GGA-PBEsol gives ZrTiO4 (P2/c) (-3% biaxial strain in the (010) plane, other dimensions held) a calculated smallest direct gap of 3.402 eV. Measurements on unstrained ZrTiO4 (alloy, Pbcn) find a band gap of 3.65 eV (diffuse reflectance at room temperature).